Calculated properties

Q: What does r2SCAN+SOC give for the (112̄0) hexagonal Ta₄CN₃ surface (P6̄m2) (5.9 Å thick film) (remark: doubtful)?
A: The density of states within about 0.2 eV of the Fermi level is 0.503 states/eV per atom.

Task: estimate the r2SCAN+SOC result for Hf6TiN7 (R-3) (remark: doubtful).
Answer: density of states within about 0.4 eV of the Fermi level 0.335 states/eV per atom

Q: What does HSE06+D3 give for a 2D sheet of tetragonal Sr₂ZnO₂I₂ (I4/mmm) (3-layer stack)?
A: The cleavage energy is 0.19 J/m².

Task: estimate the PET-MAD-S 1.6 (machine-learned potential) result for tetragonal intermetallic Ti₂MoCu (P4/mmm) (remark: without LO-TO splitting).
Answer: top optical phonon 284 cm⁻¹

Task: estimate the DFT-HSE06 result for Ga_Mg in MgO (magnesium oxide) (with 6.25% gallium) (remark: doubtful).
Answer: net spin moment of the cell 0.999 μB and largest spin moment on one atom 0.426 μB

Q: What does DFT-PBEsol give for Al_Si in tetragonal La₃Pd₂Si₂N₃ (I4/mmm) (1 out of 10)?
A: The substitution energy is 0.42 eV.

Q: What does DFT-r2SCAN give for the (010) monoclinic intermetallic YNiZn₃ surface (P2₁/m) (8.0 Å thick film)?
A: The work function is 3.73 eV.

Q: What does optB86b-vdW give for Au_Sn in K2NiF4-type Ba₂SnO₄ (1 out of 5) (remark: doubtful: it includes the strain energy of another functional's geometry)?
A: The substitution energy is 5.88 eV.

Task: estimate the optPBE-vdW result for Au_Pd in tetragonal intermetallic NbRh₂Pd (P4/mmm) (1 out of 8).
Answer: density of states within about 0.4 eV of the Fermi level 0.673 states/eV per atom

Q: What does r2SCAN+SOC give for triclinic ordered Y₆PbAs₃.₅Sb₃.₅ (P1̄) (dopants close together)?
A: The density of states within about 0.4 eV of the Fermi level is 0.270 states/eV per atom.

Q: What does MS1 give for Sb_Y in AlB2-type YB₂ (1 out of 18)?
A: The density of states within about 0.4 eV of the Fermi level is 0.271 states/eV per atom.

Task: estimate the PET-OMAD-S (machine-learned potential) result for Al_Ga⁰ (site 2 of 3) in orthorhombic InGa₃Al₃Sb₇ (indium gallium aluminum antimonide) (Imm2) (28-atom supercell, elemental reference states).
Answer: defect formation energy 0.02 eV

Q: What does MEAM (force field) give for the (110) tetragonal intermetallic FeCoNi surface (P4/mmm) (6.9 Å thick film)?
A: The surface energy is 2.08 J/m².

Q: What does PET-OMat-S (machine-learned potential) give for Ru substituting for Sb in a sheet of AgSbGa2S5 (1 in 4)?
A: The substitution energy is -0.48 eV.

Q: What does DFT-r2SCAN give for the (100) surface of Ga5As4Sb (I-4) (9.1 Å film)?
A: The mean distance to the nearest neighbour is 2.495 Å, the distance between the film's outermost nuclei is 8.315 Å and the shortest distance between two atoms is 2.420 Å.

Q: What does r2SCAN+D3(BJ) give for S substituting for Te (site 1 of 4) in In7GaTe4Se4 (Pm) (1 in 8)?
A: The lattice constant a is 7.114 Å, the lattice constant b is 4.113 Å, the lattice constant c is 17.30 Å, the mean distance from the doped site to its 3 nearest neighbours is 2.542 Å and the change in volume per atom is -1.609 %.

In experiments on undoped MgSiAs2 (I-42d), the band gap is 1.83 eV.
Task: estimate the DFT-HSE06 result for Na_Mg in chalcopyrite MgSiAs₂ (1 out of 10).
Answer: theoretical widest gap near the Fermi level 1.620 eV and theoretical gap between filled and empty levels 0.000 eV

Q: What does DFT-r2SCAN give for Ti_Fe in L12 Fe₃Pt (1 out of 24) (remark: doubtful: it includes the strain energy of another functional's geometry)?
A: The substitution energy is -0.90 eV.

Q: What does DFT (LDA) give for inverse Heusler Mn₂CoSi (F4̄3m)?
A: The net moment is 0.73 μB per atom.

Q: What does DFT-HSE06 give for Co3Ni3Cu4 (P3m1)?
A: The energy of formation is -0.01 eV per atom.

Q: What does DFT-HSE06 give for the (010) monoclinic ordered Ga₀.₂Al₀.₈P₀.₈As₀.₂ surface (Cm) (5.8 Å thick film)?
A: The theoretical band gap is 1.11 eV.

Task: estimate the DFT-HSE06 result for Teᵢ⁰ in rhombohedral ordered ScTe₀.₅Se₀.₅ (R3̄m) (28 atoms/cell).
Answer: density of states within about 0.4 eV of the Fermi level 0.454 states/eV per atom

Task: estimate the r2SCAN+SOC result for a neutral Cu-on-Au antisite (site 1 of 2) in Au3Cu5Sn8 (P-3m1) (48-atom cell).
Answer: density of states within about 0.4 eV of the Fermi level 0.327 states/eV per atom

Q: What does MS0 give for Al4GaSb3Se3 (Pmm2) (remark: doubtful: it includes the strain energy of another functional's geometry)?
A: The energy of mixing from Al5Sb3Se3 and Ga5Sb3Se3 in the Pmm2 structure is -24.53 meV/atom.

Task: estimate the HSE03 result for the (101̄0) hexagonal intermetallic Ta₂Fe₃Co surface (P6₃/mmc) (8.1 Å thick film) (remark: doubtful: it includes the strain energy of another functional's geometry).
Answer: surface energy 2.52 J/m²

Q: What does PET-OMat-S (machine-learned potential) give for the (101̄0) hexagonal intermetallic Y₃NiIn₅ surface (P6̄2m) (12.8 Å thick film)?
A: The surface energy is 0.85 J/m².

Task: estimate the vdW-DF-C09 result for the (001) facet of orthorhombic CrCoP (chromium cobalt phosphide) (Pnma) (9.9 Å thick film).
Answer: net moment 0.56 μB per atom

Task: estimate the r2SCAN+SOC result for the (001) facet of tetragonal HfTiGe (hafnium titanium germanide) (I4/mmm) (7.4 Å thick film).
Answer: density of states within about 0.2 eV of the Fermi level 1.022 states/eV per atom

Q: What does PET-OMat-S (machine-learned potential) give for PuZnGa (Imma)?
A: The energy of formation is -0.38 eV per atom.

Task: estimate the DFT-r2SCAN result for V_Ca⁰ in inverse perovskite Ca₃TlN (40-atom supercell, elemental reference states).
Answer: defect formation energy 2.90 eV

Task: estimate the DFT-HSE06 result for the (101̄0) facet of trigonal Ga₂AlAs₃ (gallium aluminum arsenide) (P31m) (6.0 Å thick film).
Answer: electron affinity 4.29 eV

Task: estimate the DFT-PBEsol result for Ti substituting for Sc in Sc2In2AlN5 (R-3m) (1 in 8).
Answer: substitution energy 1.21 eV